* TaW₃Ni₂ [Fmm2, No. 42]: PBEsol volume per atom 14.2 A^3/atom
* Er₂BiTe [R3̄m, No. 166], at 4.5 gigapascals: MACE-MPA-0 (machine-learned potential) volume per atom 27.8 A^3/atom
* In₅P₂Sb₃ [I4̄m2, No. 119]: PBEsol volume per atom 30.7 A^3/atom
* BeHg₃TeS₃ [R3m, No. 160]: r2SCAN+D4 volume per atom 24.6 A^3/atom
* Mg₂BiN [R3̄m, No. 166]: optB86b-vdW volume per atom 17.6 A^3/atom
* C38-type MnAlGe, +2% uniaxial deformation along [001]: r2SCAN+rVV10 volume per atom 14.9 A^3/atom [experiment: unstrained MnAlGe (P4/nmm): volume = 15.15 Å³/atom (diffraction)]
* Pb₂Si₃ [R3̄m, No. 166]: LDA volume per atom 25.8 A^3/atom
* Y2CoPtB [P4/mmm]: r2SCAN volume per atom 18.4 A^3/atom
* Rb2NbSeCl5 [I4mm], at 2 GPa: PBEsol volume per atom 25.5 A^3/atom
* ZrTiSi [I4/mmm, No. 139]: LDA volume per atom 16.6 A^3/atom
* ZrMo₃C₂N₂ [Pmmm, No. 47]: PBEsol volume per atom 10.5 A^3/atom
* In₂Al₂PAs₃ [P4̄m2, No. 115]: PBEsol+D3(BJ)-ATM volume per atom 24.1 A^3/atom
* wurtzite InAs, +0.8% uniaxial deformation along [0001]: PBEsol volume per atom 28.3 A^3/atom [experiment: unstrained InAs (F-43m): volume = 27.79 Å³/atom (diffraction)]
* V₄LiCuC₂ [P6̄m2, No. 187]: PET-MAD-S 1.6 (machine-learned potential) volume per atom 11.9 A^3/atom
* MgRhPdGa [F4̄3m, No. 216]: HSE12s volume per atom 14.2 A^3/atom
* Tl2Pb2S3 [C2/m]: BEEF-vdW volume per atom 31.7 A^3/atom
* BaCd₂N₂ [P3̄m1, No. 164]: SCAN volume per atom 17.9 A^3/atom
* CdCN₂ [R3̄m, No. 166]: HSE06 volume per atom 13.4 A^3/atom [experiment: volume = 13.10 Å³/atom (diffraction)]
* NiPt₂Au₉ [C2/m, No. 12], +3% biaxial strain parallel to (001): HSE06 volume per atom 17.0 A^3/atom
* Zr₈Co₂FeNi [P422, No. 89]: r2SCAN volume per atom 18.5 A^3/atom
* Hg₃ZnS₄ [R3m, No. 160]: Stillinger-Weber (force field) volume per atom 23.7 A^3/atom
* CrMn2Ni [Fm-3m]: MEAM (force field) volume per atom 11.9 A^3/atom
* CaAg₂ [C2/m, No. 12]: PBEsol volume per atom 22.3 A^3/atom [experiment: CaAg2 (Imma): volume = 23.05 Å³/atom (diffraction)]
* CsInSe [Cmcm, No. 63]: HSE06 volume per atom 36.9 A^3/atom